First-principles data

With DFT (PBE), we obtain for ordered Mg0.25Cd0.5Zn0.25Se (I-4) (under biaxial strain of -1.2% in the (001) plane) a hole mass (harmonic mean over directions) of 0.269 m_e, an energy relative to the unstrained cell of 1.483 meV/atom and a mean in-plane stress, positive in tension of -0.638 GPa.
Calculations on Co4NiRh (P3m1) with DFT (PBEsol) yield a volume of 11.1 Å³ per atom.
With rev-vdW-DF2, we obtain for WO3 (Pm-3m) (-2% uniaxial strain along [001]) a volume of 13.5 Å³ per atom. Experimentally, unstrained WO3 (P21/c) has a volume of 13.24 Å³/atom (diffraction).
With DFT (LDA), we obtain for IrRu5 (P-6m2) (+0.8% uniaxial deformation along [1-100]) an energy relative to the unstrained cell of 1.436 meV/atom and a uniaxial stress, positive in tension of 4.386 GPa.
With DFT (PBEsol), we obtain for ordered AlTa0.5Nb0.5O4 (Pnc2) (under biaxial strain of +0.75% in the (100) plane) a hole mass (harmonic mean over directions) of 1.443 m_e, an energy relative to the unstrained cell of 1.302 meV/atom and a mean in-plane stress, positive in tension of 3.059 GPa.
Calculations on hexagonal perovskite cesium magnesium trichloride (under biaxial strain of +0.5% in the (0001) plane) with DFT (PBE) yield an electron effective mass of 0.39 electron masses.
With PET-OMat-S+D3(BJ) (machine-learned potential), we obtain for SSeSn (P1) (under biaxial strain of -0.5% in the (001) plane) a volume of 24.1 Å³ per atom.
With SCAN, we obtain for Mo2O12ReW (I4mm) (-1.2% uniaxial deformation along [001]) a density of states within about 0.4 eV of the Fermi level of 0.136 states/eV per atom.